DFT results

With GGA-PBE, we obtain for InGaO3 (R-3, no. 148) an elastic stiffness c33 of 255.9 GPa, an elastic stiffness c44 of 60.74 GPa, a VRH Poisson's ratio of 0.324, a polycrystalline P-wave velocity of 6.280 km s⁻¹, a polycrystalline shear wave velocity of 3.208 km s⁻¹ and a Debye temperature from elastic constants of 472.9 K. Calculations on NbWS3Se (P3m1) with GFN1-xTB (tight binding) yield an elastic stiffness c33 of 91.54 GPa and an elastic stiffness c44 of 3.90 GPa. In the lab, MgSiO3 (R-3) shows a C33 of 382 GPa (ilmenite, single crystal), a C44 of 106 GPa (ilmenite structure, 298 K), a Poisson's ratio of 0.24 (akimotoite), a longitudinal speed of sound of 10.1 km/s (ilmenite, 298 K, isotropic average from elastic moduli), a transverse speed of sound of 5.9 km/s (ilmenite, 298 K, VRH aggregate from single-crystal moduli) and a Debye temperature of 943 K (from elastic constants, from the density and sound velocities measured by Weidner and Ito). With GGA-PBE, we obtain for akimotoite (MgSiO3) an elastic stiffness c33 of 334.5 GPa, an elastic stiffness c44 of 91.51 GPa, a VRH Poisson's ratio of 0.243, a polycrystalline P-wave velocity of 9.675 km s⁻¹, a polycrystalline shear wave velocity of 5.640 km s⁻¹ and a Debye temperature from elastic constants of 893.4 K. With LDA, we obtain for ordered InTe0.25Se0.25S0.5 (P3m1, no. 156) an elastic stiffness c33 of 42.64 GPa, an elastic stiffness c44 of 12.75 GPa and a VRH Poisson's ratio of 0.289. With r2SCAN+rVV10, we obtain for Ga3P2As (P3m1, no. 156) an elastic stiffness c33 of 175.7 GPa, an elastic stiffness c44 of 47.91 GPa, a VRH Poisson's ratio of 0.236, an estimated Vickers hardness (empirical correlation) of 8.215 GPa, a polycrystalline P-wave velocity of 5.858 km s⁻¹ and a polycrystalline shear wave velocity of 3.444 km s⁻¹. Calculations on YScInN3 (P3m1) with GGA-PBE yield an elastic stiffness c33 of 325.2 GPa, an elastic stiffness c44 of 77.95 GPa, a VRH Poisson's ratio of 0.264, a polycrystalline P-wave velocity of 6.962 km s⁻¹, a polycrystalline shear wave velocity of 3.945 km s⁻¹ and a Debye temperature from elastic constants of 553.4 K. Experiment gives unstrained CaMg2Sb2 (P-3m1) a longitudinal speed of sound of 4.33 km/s (polycrystal) and a transverse speed of sound of 2.716 km/s (polycrystal). Calculations on CaMg2Sb2 (P-3m1, no. 164) (in the unit cell of CaMg2Bi2) with r²SCAN yield an elastic stiffness c33 of 64.45 GPa, an elastic stiffness c44 of 25.09 GPa, a VRH Poisson's ratio of 0.202, a polycrystalline P-wave velocity of 4.355 km s⁻¹, a polycrystalline shear wave velocity of 2.663 km s⁻¹ and a Debye temperature from elastic constants of 281.5 K. With GGA-PBE, we obtain for TaN (P-6m2) (on the lattice of WN) an elastic stiffness c33 of 904.3 GPa and an elastic stiffness c44 of 278.4 GPa.